r²SCAN gives TaCu$_3$As$_2$I$_2$ [No. 35] a calculated bandgap of 0.65 eV.
LDA gives 2H-gallium arsenide ((0001) biaxial strain, ε = +2.4%) a softest optical mode frequency at q = 0 (negative if unstable) of 56.23 1/cm.
LDA predicts that Ge$_9$Si [No. 160] ([11$\bar{2}$0] axis strained by +2%, remaining dimensions unchanged) has a strain energy E$_s$ of 3.969 meV atom⁻¹ and a stress along the uniaxial loading direction (positive for tension) of 2.839 GPa.
GGA-PBE predicts that Ge$_7$Si$_3$ [No. 160] (P = 2 GPa) has a ΔV/V$_0$ of -2.721 %.
When Au (Fm-3m) is measured, the bulk modulus is 167 GPa (fcc, ultrasonic). PET-OMAD-S (machine-learned potential) gives Au [Fm-3m] a bulk elastic modulus of 161 GPa.
GGA-PBEsol predicts that AlMo$_2$Ir [No. 123] has a calculated bandgap of 0.00 eV.
GGA-PBE gives chalcopyrite lithium indium telluride [No. 122] (under biaxial strain of +4.5% in the (001) plane, other dimensions fixed) (remark: without LO-TO splitting) an ω$_{max}$(Γ) of 247 1/cm.
optB88-vdW gives ZnB4Sn [Pmmm] (at 16 GPa) a DOS within ~0.2 eV of E$_F$ of 0.186 states/eV per atom.
GGA-PBE predicts that TaMoN2 [P-6m2] (at 6 GPa) has an a-axis length of 2.896 Å, a unit cell dimension c of 11.33 Å, a D$_{calc}$ of 12.30 g/cc, a mean nearest-neighbor separation of 2.185 Å, a smallest first-neighbour distance of tantalum of 2.198 Å and a largest Ta–ligand distance in the first coordination shell of 2.221 Å.
GGA-PBEsol predicts that Zn$_2$SSe [No. 156] (+3% uniaxial deformation along [11$\bar{2}$0]) has a calculated direct gap E$_g$,dir of 1.268 eV.
LDA predicts that AlGeSiO$_6$ [No. 3] ((001) biaxial strain, ε = -1.6%) has a largest Ge–ligand distance in the first coordination shell of 1.743 Å and an out-of-plane strain normal to (001) of 2.320 %.
When unstrained BaTiO3 (tetragonal, P4mm) is measured, the band gap is 3.3 eV. r2SCANh predicts that rhombohedral barium titanate ((0001) biaxial strain, ε = -1.2%) has a calculated bandgap of 3.69 eV.
GGA-PBEsol predicts that SrHfCu10 [P6/mmm] (+1.5% biaxial strain in the (10-10) plane) has a unit cell dimension c of 8.179 Å, a D$_{calc}$ of 8.671 g/cc, a mean nearest-neighbor separation of 2.520 Å, a smallest first-neighbour distance of hafnium of 2.812 Å and a largest Hf–ligand distance in the first coordination shell of 3.208 Å.
GGA-PBE gives Sn$_2$CuAu [No. 164] a formation enthalpy of -0.12 eV atom⁻¹.
HSE gives SnSi$_3$O$_8$ [No. 44] a calculated bandgap of 5.32 eV.
LDA predicts that MgGeZn$_2$O$_4$ [No. 156] (constrained to the MgCdZn$_2$O$_4$ lattice) has a calculated bandgap of 0.92 eV.